Task: estimate the GGA-PBEsol result for Cd₂Fe₃Si (No. 166) (+1.6% isotropic strain within the (0001) plane).
Answer: calculated band-gap energy 0.0 eV

Task: estimate the HSE06 result for Cs₂AgRhCl₆ (No. 164) (+2% isotropic strain within the (101̄0) plane).
Answer: calculated band-gap energy 2.6 eV

Task: estimate the MS0 result for SrMgLa₂ (No. 25) (in the unit cell of CaMgLa₂).
Answer: calculated band-gap energy 0.0 eV

Q: What does HSE06 give for Hg₂Zn₂Se₃S (No. 5)?
A: The calculated band-gap energy is 1.1 eV.

Q: What does HSE12s give for Ti₂Ru₂C₃N (No. 65) (in the unit cell of Ti₂Nb₂C₃N)?
A: The calculated band-gap energy is 0.0 eV.

Q: What does GGA-PBEsol give for Ag₂HgSnSe₄ (No. 121)?
A: The calculated band-gap energy is 0.0 eV.

Task: estimate the MS-B86bl result for Au2AgZn (P4/mmm) (at 9 GPa).
Answer: calculated band-gap energy 0.0 eV

Q: What does HSE06 give for Be2SnZn2Te5 (Imm2)?
A: The calculated band-gap energy is 1.1 eV.

In the lab, unstrained Zn2SiO4 (willemite, R-3) shows a band gap of 5.4 eV.
Task: estimate the PBE0 result for zinc silicate (Zn₂SiO₄) (No. 121) (+0.5% axial strain in the [001] direction).
Answer: calculated band-gap energy 5.3 eV

Task: estimate the r2SCAN+D3(BJ) result for aluminum monoxycarbide (Al₂CO) (No. 122).
Answer: calculated band-gap energy 2.4 eV

Q: What does r2SCAN+rVV10 give for Al₄P₂BiSb (No. 115)?
A: The calculated band-gap energy is 0.5 eV.

Q: What does TPSS give for Ga₄AlAsSb₄ (No. 160)?
A: The calculated band-gap energy is 0.0 eV.

Q: What does TPSS give for BaPdAgCd (No. 160)?
A: The calculated band-gap energy is 0.0 eV.

Q: What does SOGGA give for BaSr₂LaO₄ (No. 8)?
A: The calculated band-gap energy is 0.0 eV.

Task: estimate the PBEsol+DMFT result for Ta₂NbIr (No. 123).
Answer: calculated band-gap energy 0.0 eV

Q: What does GGA-PBEsol give for NaInSe2 (C2) (on the lattice of NaInS2)?
A: The calculated band-gap energy is 1.2 eV.

Q: What does BEEF-vdW give for CuBi2ReO6 (C2/m)?
A: The calculated band-gap energy is 0.2 eV.

Q: What does mBEEF give for AgMgRhH₆ (No. 216)?
A: The calculated band-gap energy is 2.6 eV.

Task: estimate the r²SCAN result for InAl₃Sb₂As₂ (No. 8) (+1.6% isotropic strain within the (010) plane).
Answer: calculated band-gap energy 0.2 eV

Task: estimate the HSE06 result for anti-CdI2-type Ti2O (P-3m1) (-1% uniaxial strain along [1-100]).
Answer: calculated band-gap energy 0.0 eV

Q: What does HSE06 give for ScInZnSe₃ (No. 63) (+1% isotropic strain within the (010) plane)?
A: The calculated band-gap energy is 1.9 eV.

Task: estimate the HSE06 result for CdZn₃Se₂Te₂ (No. 8) (+2.4% isotropic strain within the (001) plane).
Answer: calculated band-gap energy 1.4 eV

Q: What does HSE06 give for CaZn₂Ga₄ (No. 139)?
A: The calculated band-gap energy is 0.0 eV.

Measurements on InTe (I4/mcm) find a band gap of 0.22 eV (polycrystal, optical absorption).
Task: estimate the LDA result for InTe (C2/m) (remark: doubtful: the gap is so narrow that the bands may be crossed or inverted).
Answer: calculated band-gap energy 0.1 eV